Calculated properties

At the HSE06 hybrid DFT level, Al5InAs6 [No. 162] (-3% strain along [1-100], no Poisson relaxation) shows a density of states within about 0.4 eV of the Fermi level of 0.224 states/eV per atom, an energy relative to the unstrained cell of 8.023 meV/atom and a uniaxial stress, positive in tension of -4.628 GPa.
At the PET-MAD-S 1.6 (machine-learned potential) level, RbLiHfF6 [P312] (remark: without LO-TO splitting) shows a highest zone-center phonon of 576 cm⁻¹.
According to rVV10, δ-Sb2Te (+1.5% equibiaxial strain in (10-10)) (remark: without LO-TO splitting) has a highest zone-center phonon of 162 cm⁻¹. When Sb2Te (P-3m1) is measured, the highest zone-centre phonon is 162 cm⁻¹ (film, Raman at room temperature).
According to r2SCAN meta-GGA, Cu4Ge2SeSTe4 [No. 8] has a formation energy of -0.2 eV per atom.